{"formula": "triclinic PbSn₂F₆", "sg": "P1̄, no. 2", "xc": "DFT-r2SCAN", "volume per atom [Å3/atom]": 19.0}
{"formula": "orthorhombic Cs₂KGaP₂", "sg": "Ibam, no. 72", "xc": "DFT-r2SCAN", "volume per atom [Å3/atom]": 32.8}
{"formula": "monoclinic Si₂ON₂", "sg": "C2/c, no. 15", "case": "without spin polarization", "xc": "DFT-r2SCAN", "volume per atom [Å3/atom]": 8.0, "experiment": "Si2ON2 (Cmc21): volume 11.70 Å³/atom (diffraction)"}
{"formula": "monoclinic MnF₃", "sg": "C2/m, no. 12", "xc": "r²SCANh", "volume per atom [Å3/atom]": 11.8, "experiment": "MnF3 (C2/c): volume 12.55 Å³/atom (diffraction)"}
{"formula": "monoclinic Rb₂UBr₆", "sg": "C2/m, no. 12", "xc": "r²SCAN+rVV10", "volume per atom [Å3/atom]": 35.6}
{"formula": "Sr3CaB8O16", "sg": "P2", "xc": "DFT-r2SCAN", "volume per atom [Å3/atom]": 12.0}
{"formula": "monoclinic IF", "sg": "C2/c, no. 15", "xc": "DFT-r2SCAN", "volume per atom [Å3/atom]": 28.8}
{"formula": "tetragonal MnRuPt₈", "sg": "P4/m, no. 83", "xc": "DFT-r2SCAN", "volume per atom [Å3/atom]": 15.0}
{"formula": "tetragonal PbPdF₄", "sg": "I4/mcm, no. 140", "xc": "DFT-PBE", "volume per atom [Å3/atom]": 16.4}
{"formula": "rhombohedral LiAlTe₂", "sg": "R3m, no. 160", "xc": "r²SCAN+D3", "volume per atom [Å3/atom]": 28.9}
{"formula": "hexagonal Y₄Zn₂Bi₃", "sg": "P6₃/mmc, no. 194", "xc": "DFT-r2SCAN", "volume per atom [Å3/atom]": 27.7}
{"formula": "trigonal Re₂BeSi₃", "sg": "P3₁12, no. 151", "xc": "DFT-r2SCAN", "volume per atom [Å3/atom]": 12.2}
{"formula": "hexagonal ZrIr₃B₂", "sg": "P6/mmm, no. 191", "xc": "DFT-r2SCAN", "volume per atom [Å3/atom]": 12.9}
{"formula": "monoclinic RbLu₂F₇", "sg": "C2/m, no. 12", "xc": "r²SCAN+rVV10", "volume per atom [Å3/atom]": 12.8}
{"formula": "tetragonal Ni₂Pt₂Cd", "sg": "I4/mmm, no. 139", "xc": "DFT-r2SCAN", "volume per atom [Å3/atom]": 14.1}
{"formula": "monoclinic CsFeSe₂", "sg": "C2/m, no. 12", "xc": "r²SCAN+rVV10", "volume per atom [Å3/atom]": 30.9}